In the lab, Fe3Ga (Fm-3m) shows an ordered moment of 1.7 μB (for Fe). Calculations on D03 Fe$_{3}$Ga with PW91 yield a mean density of states in a window of roughly ±0.2 eV centred on E$_{F}$ of 0.882 states/eV per atom, a mean Fermi speed of 2.466 10⁵ m/s, a degree of spin polarisation around E$_{F}$ of -46.22 % and a largest single-site spin moment (m$_{max}$) of 2.383 μ_B.
Calculations on Cd$_{3}$ZnTe$_{2}$Se$_{2}$ (Cmm2) (+0.5% equibiaxial strain in (010)) with PET-OMat-S (machine-learned potential) yield a volume per atom of 31.5 Å^3/atom.
In experiments on PtFe (P4/mmm) at ambient pressure, the saturation moment per atom is 1.7 μB (magnetization). With PW91, we obtain for PtFe (Pm$\bar{3}$m) (external pressure of 7.5 GPa) a magnetization M of 1.69 μB per atom.
With RPBE, we obtain for MnRuO3 (R3c) (+1% biaxial strain in the (0001) plane) (remark: doubtful) a mean density of states in a window of roughly ±0.2 eV centred on E$_{F}$ of 0.406 states/eV per atom, a degree of spin polarisation around E$_{F}$ of 98.34 % and a largest single-site spin moment (m$_{max}$) of 3.573 μ_B.
With LDA, we obtain for MgAg$_{2}$ (Immm) (-2.25% axial strain in the [001] direction) a mean density of states in a window of roughly ±0.2 eV centred on E$_{F}$ of 0.288 states/eV per atom, a mean Fermi speed of 12.46 10⁵ m/s, an energy difference ΔE with respect to the unstrained lattice of 2.097 meV atom⁻¹ and a stress along the uniaxial loading direction (positive for tension) of -2.112 GPa.
With PBE, we obtain for ScGa$_{2}$AlSe$_{6}$ (R3) a harmonic average of the effective mass of holes over crystal directions of 0.824 m0.
Calculations on ScInN$_{2}$ (R$\bar{3}$m) with LAK yield a volume per atom of 12.3 Å^3/atom.
With PBE+D3(BJ), we obtain for HfSSe (P3m1) (+1% equibiaxial strain in (0001)) a frequency of the lowest Γ-point optical mode (negative values denote imaginary frequencies) of 108.0 cm-1.